Simulation summary

Experiment gives InSe (R3m) a band gap of 1.29 eV (γ). We ran HSE06@PBE on gamma-indium(II) selenide [R3m] and found that its theoretical band gap is 0.8 eV.
We ran GGA-PBEsol on As1 Co2 K1 Sb1 [I4mm] (-2.25% uniaxial strain parallel to [001]) and found that its theoretical band gap is 0.0 eV.
Experiment gives MoTe2 (P63/mmc) a band gap of 1.0 eV (2H, bulk, indirect). When 2H-MoTe2 [P63/mmc] is calculated with HSE06@PBE, the theoretical band gap is 1.1 eV.
When lanthanum scandium aluminum oxide (La2ScAlO6) [P-6m2] is calculated with DFT-LDA, the theoretical band gap is 3.1 eV.
When GeSi2 [Imm2] (-0.8% biaxial strain in the (001) plane) is calculated with r²SCAN, the theoretical band gap is 0.7 eV.
We ran HSE on Eu1 Hf1 K1 Mo1 O6 [F-43m] (remark: doubtful) and found that its theoretical band gap is 0.0 eV.
We ran r2SCAN+rVV10 on SrPbCd4O6 [Cmmm] and found that its theoretical band gap is 0.6 eV.
As measured, SiO2 (amorphous, fused silica) has a band gap of 9.0 eV (298 K). When beta-cristobalite silicon(IV) oxide [Fd-3m] is calculated with GW (G0W0 from PBEsol), the theoretical band gap is 8.6 eV.
When sodium strontium osmium sulfide (NaSr2OsS6) [Fm-3m] is calculated with optB86b-vdW, the theoretical band gap is 0.0 eV.
We ran HSE on O6 Pb1 Sn1 Sr1 Ti1 [Pmm2] (in the unit cell of BaSrTiSnO6) and found that its theoretical band gap is 4.1 eV.
We ran DFT-LDA on C5 Ge1 Pb2 Si4 [P3m1] and found that its theoretical band gap is 0.0 eV.
We ran HSE06@PBE on Cd1 Ge1 O6 Si1 Zn1 [R3] (+1% uniaxial strain parallel to [0001]) and found that its theoretical band gap is 4.1 eV.
In experiments on unstrained HfS2 (P-3m1), the band gap is 1.7 eV. We ran HSE on hafnium(IV) sulfide [P-3m1] (in the unit cell of HfSe2) and found that its theoretical band gap is 2.1 eV.
Experiment gives unstrained Tl2SnSe3 (Pnma) a band gap of 1.3 eV. We ran HSE06@PBE on thallium tin selenide (Tl2SnSe3) [P-1] (in the unit cell of K2SnSe3) and found that its theoretical band gap is 1.6 eV.
When titanium vanadium oxide (TiVO4) [I-4m2] (+2.25% shear deformation between [110] and [001]) is calculated with DFT-LDA, the theoretical band gap is 0.0 eV.
In experiments on MgSnO3 (phase not stated), the optical gap is 3.38 eV (film, direct allowed, spray-deposited from 1:1 Mg:Sn solution, annealed at 500 C, Tauc plot). When cubic perovskite magnesium metastannate is calculated with WC, the theoretical band gap is 0.9 eV.
When Al4 As1 P2 Sb1 [P-42m] (uniaxially strained by -3.6% along [110], zero transverse strain) is calculated with GW (G0W0 from PBE), the theoretical band gap is 0.8 eV.
We ran PBE+D3(BJ) on Mg6 N2 P1 Sb1 [P4/mmm] and found that its theoretical band gap is 1.2 eV.
We ran WC on scandium indium nitride (Sc4InN5) [R-3m] (-1% (0001) biaxial strain) and found that its theoretical band gap is 0.3 eV.
We ran GGA-PBE on Pb3ZrTi2O9 [P4mm] and found that its theoretical band gap is 1.9 eV.
In experiments on CuAlTe2 (I-42d), the band gap is 2.06 eV. When CuAlTe2 [P3m1] is calculated with B3LYP, the theoretical band gap is 0.3 eV.
We ran GGA-PBEsol on platinum palladium tin silicide (PtPdSnSi) [Pmc2_1] (in the unit cell of PtPdGeSi) and found that its theoretical band gap is 0.0 eV.
As measured, SrB6 (Pm-3m) has a band gap of 1.0 eV (cubic hexaboride (CaB6 type), 20 K, ARPES). We ran TPSS on strontium boride [Pm-3m] and found that its theoretical band gap is 0.0 eV.
As measured, SrRuO3 (Pnma) at ambient pressure has a band gap of 0 eV (a metal, no gap). We ran PW91 on cubic SrRuO3 [Pm-3m] (at 6 GPa) (remark: not the ground state) and found that its theoretical band gap is 0.0 eV.